## ZrGaZn2 [I4/mmm]
hybrid DFT (HSE06) results
computed E_gap: 0.00 eV

## TiAuIn [F-43m], on the lattice of HfAuIn
hybrid DFT (HSE06) results
computed E_gap: 0.67 eV

## La2TaNb3Rh4 [C222]
SG4 results
mean atomic volume: 20.5 Å³/atom

## EuGe2-type barium disilicide, +1.5% biaxial strain in the (0001) plane, other dimensions held
DFT (r2SCAN) results
computed E_gap: 0.00 eV
experiment: unstrained BaSi2 (phase not stated): band gap 1.3 eV (approximate value)

## LuAuSSe [R-3m]
DFT (r2SCAN) results
mass density: 8.898 g/cm3
mean NN distance: 2.649 Å
a: 4.325 Å
c-axis length: 33.38 Å
mean Au-site bond distance (CN = 7): 2.812 Å

## ZrNb3Ti4Ge4 [Amm2]
PET-OMat-S (machine-learned potential) results
enthalpy of formation: -0.57 eV atom⁻¹

## cubic strontium fluoride [Fm-3m], started as Pnma
PET-OMAD-S (machine-learned potential) results
mean atomic volume: 15.9 Å³/atom
experiment: volume 15.54 Å³/atom (diffraction)

## KMgZnBO3Br2 [R3]
PBE0 results
mean atomic volume: 23.1 Å³/atom

## Ta2Ru3VN6 [P-6m2]
LAK results
near-Fermi-level density of states (DOS, window half-width ≈ 0.4 eV): 0.715 states/eV per atom

## BeZnSe2 [P-4m2]
DFT (r2SCAN) results
a: 3.815 Å
c-axis length: 5.466 Å
mass density: 4.850 g/cm3
mean NN distance: 2.309 Å
min. Zn–1NN distance: 2.428 Å
longest Zn bond length in the first coordination shell: 2.428 Å

## Cs3Au2Br [Immm]
DFT (PBEsol) results
B0: 11 GPa

## ordered Mg0.5Zn0.5O [R3m]
DFT (PBEsol) results
minimum optical phonon frequency ω_min at the Γ point (imaginary modes negative): 117.1 cm^-1
mean κ_lat (T = 300 K): 41.14 W/(m·K)
lattice thermal conductivity perpendicular to the c axis at room temperature: 46.76 W/(m·K)
c-axis lattice thermal conductivity at room temperature: 29.91 W/(m·K)
Tr(κL)/3 at room temperature with zero isotopic mass variance: 44.83 W/(m·K)

## α-gallium(III) oxide [R-3c], +1.5% uniaxial strain along [1-100]
WC results
computed minimum vertical band gap: 2.875 eV
experiment: unstrained Ga2O3 (α (corundum), R-3c): smallest direct gap 5.3 eV

## full-Heusler Co2MnGa
HSE12s results
remark: doubtful; without LO-TO splitting
ω_max(Γ): 239 cm^-1
experiment: Co2MnGa (Fm-3m): highest zone-centre phonon 260 cm⁻¹ (film, room-temperature infrared reflectance and transmittance)

## Ti3NbN4 [I4/mmm]
GFN1-xTB (tight binding) results
remark: without LO-TO splitting
ω_max(Γ): 510 cm^-1

## GdPdSb [F-43m]
hybrid DFT (HSE06) results
minimum optical phonon frequency ω_min at the Γ point (imaginary modes negative): 139.2 cm^-1

## BaCo2C2 [I4/mmm]
LAK results
near-Fermi-level density of states (DOS, window half-width ≈ 0.2 eV): 0.279 states/eV per atom

## ordered Ta0.75Nb1.25Mo [I4/mmm]
HSE03 results
near-Fermi-level density of states (DOS, window half-width ≈ 0.4 eV): 0.832 states/eV per atom
E_mix (ref. Ta2Mo and Nb2Mo, both P4/mmm): 0.805 meV per atom

## Cs2PbZn2O4 [C2/m]
TASK results
CBM effective mass: 0.97 m_0

## In2Al2PAs3 [R3m], +2.25% shear strain between [1-100] and [11-20]
r2SCAN+D3(BJ)-ATM results
strain energy: 1.600 meV per atom
shear component of the stress tensor: 0.924 GPa

## Sn2GeSi [C2], +2.4% uniaxial strain along [100], other dimensions held
v2-sregTM results
near-Fermi-level density of states (DOS, window half-width ≈ 0.2 eV): 0.014 states/eV per atom

## Sn6SSeTe4 [P3m1]
rVV10 results
mean atomic volume: 31.6 Å³/atom

## rhombohedral Ca3SiO5 [R3m], -1.2% biaxial strain in the (10-10) plane
DFT (r2SCAN) results
computed minimum vertical band gap: 3.803 eV

## MgScCu2 [P4/mmm]
DFT (r2SCAN) results
a: 3.185 Å
c-axis length: 6.403 Å
mass density: 5.020 g/cm3
mean NN distance: 2.761 Å